| Compound | Symmetry | Case | Functional | Volume per atom [Å³/atom] | experiment |
|---|---|---|---|---|---|
| Ga2AlN3 | P3m1 | +1.2% uniaxial strain along [11-20] | PET-MAD-S 1.6+D3(BJ) (machine-learned potential) | 11.0 | - |
| SnSiC2 | P63mc | -0.8% biaxial strain in the (0001) plane | PBE+D3(BJ) | 13.1 | - |
| monoclinic CuVI2F | #12 | at 6 GPa | SevenNet-l3i5 (machine-learned potential) | 21.4 | - |
| CaZrCo4Si4 | C2/m | -2.25% uniaxial strain along [010] | PET-OMat-S (machine-learned potential) | 14.1 | - |
| monoclinic AlLiK8P4 | #12 | +1.5% biaxial strain in the (010) plane | DFT-PBE | 37.1 | - |
| bcc Ta | - | at 20 GPa | ADP (force field) | 16.5 | Ta (Im-3m) at ambient pressure: volume 18.06 Å³/atom (diffraction) |
| hexagonal SnCu2Ag | #187 | +0.8% biaxial strain in the (0001) plane | DFT-r2SCAN | 17.9 | - |
| trigonal C5Si | #164 | - | GFN1-xTB (tight binding) | 7.3 | - |